Simulation summary

DFT (PBEsol) run on Cd2Hg2Zn4SeS7 (Pm) finished: hole mass (harmonic mean over directions) = 0.251 m_e
rVV10 run on C4H6N6O3 (C2/c, #15), (001) plane strained biaxially by -2.4% finished: hole mass (harmonic mean over directions) = 3.208 m_e, energy relative to the unstrained cell = 1.733 meV/atom, mean in-plane stress, positive in tension = -1.232 GPa
DFT-LDA run on AlH12NSi3 (R3m, #160) (remark: doubtful) finished: hole mass (harmonic mean over directions) = 2.061 m_e
DFT (PBEsol) run on Ag2As2AuK3 (C2/m, #12), (001) plane strained biaxially by -2.4% finished: hole mass (harmonic mean over directions) = 0.310 m_e, energy relative to the unstrained cell = 5.133 meV/atom, mean in-plane stress, positive in tension = -1.332 GPa
DFT (PBEsol) run on C4Ga4Si (P63mc, #186) finished: hole mass (harmonic mean over directions) = 0.483 m_e
AM05 run on BeCd3S4 (I-42m, #121) finished: hole mass (harmonic mean over directions) = 0.385 m_e
DFT (PBEsol) run on CdHgMg2SeTe3 (Pm, #6) finished: hole mass (harmonic mean over directions) = 0.301 m_e
LAK run on FO4SeTl3 (I4/mcm, #140) finished: hole mass (harmonic mean over directions) = 0.880 m_e
vdW-DF-cx run on AlBiTe (Pnma) finished: hole mass (harmonic mean over directions) = 0.285 m_e
r2SCAN meta-GGA run on Se5Sn4TeZn2 (P3m1, #156) (remark: doubtful: the gap is so narrow that the bands may be inverted) finished: hole mass (harmonic mean over directions) = 0.380 m_e
rev-vdW-DF2 run on S2W (P-6m2, #187) finished: hole mass (harmonic mean over directions) = 0.898 m_e; vs expt.: S2W (single layer, P63/mmc): hole mass = 0.39 m_e (monolayer, film, 300 K, parabolic fit of ARPES bands)
HSE06 hybrid DFT run on Ga2S2Te (I41md), +0.5% uniaxial strain along [100] (remark: doubtful) finished: hole mass (harmonic mean over directions) = 1.701 m_e
TPSS run on Ni2PdPtSi4Zr4 (Pm, #6) finished: hole mass (harmonic mean over directions) = 0.829 m_e
r2SCAN meta-GGA run on ClHN2Sr4 (R-3m, #166) (remark: doubtful) finished: hole mass (harmonic mean over directions) = 3.182 m_e
r2SCAN meta-GGA run on HgMg5S4Se2 (P3m1, #156), (11-20) plane strained biaxially by -1.5% finished: hole mass (harmonic mean over directions) = 0.537 m_e, median energy of the optical transitions = 6.836 eV, energy relative to the unstrained cell = 2.622 meV/atom, mean in-plane stress, positive in tension = -1.098 GPa
rev-vdW-DF2 run on Ba2TeSeS2 (Pm) (remark: doubtful: the gap is so narrow that the bands may be inverted) finished: hole mass (harmonic mean over directions) = 0.490 m_e
r2SCAN+rVV10 run on C2H7N3O2 (P-1, #2) (remark: doubtful) finished: hole mass (harmonic mean over directions) = 3.416 m_e
DFT (PBEsol) run on NaO3Sb (Cmcm, #63), under uniaxial strain of +2% in the [010] direction (remark: doubtful) finished: hole mass (harmonic mean over directions) = 1.496 m_e
r2SCAN meta-GGA run on ordered CdSe0.2Te0.8 (I-4, #82), applied [110]–[001] shear of +6.75% finished: hole mass (harmonic mean over directions) = 0.232 m_e, energy relative to the unstrained cell = 9.886 meV/atom, shear stress = 1.379 GPa
PBEsol+D3(BJ) run on LiCaH3 (Pm-3m) finished: hole mass (harmonic mean over directions) = 0.238 m_e, shear modulus (Hill average) = 64.47 GPa, Young's modulus (Hill average) = 139.5 GPa, elastic constant C11 = 153.5 GPa, elastic constant C12 = 6.63 GPa
DFT (PBEsol) run on AuInS2 (P42/m, #84), (001) plane strained biaxially by +0.5% (remark: doubtful: it relaxed to a cell whose proportions differ from the given one's by over 8%) finished: hole mass (harmonic mean over directions) = 0.965 m_e, energy relative to the unstrained cell = -0.001 meV/atom, mean in-plane stress, positive in tension = 0.053 GPa
r2SCAN meta-GGA run on SSn, two-dimensional crystal (remark: doubtful: it relaxed to a cell whose proportions differ from the given one's by over 8%) finished: hole mass (harmonic mean over directions) = 0.897 m_e
rVV10 run on CIN (R3m) finished: hole mass (harmonic mean over directions) = 2.116 m_e
r2SCAN meta-GGA run on Ag2Se2SiTe2Zn (C2, #5) (remark: doubtful) finished: hole mass (harmonic mean over directions) = 0.275 m_e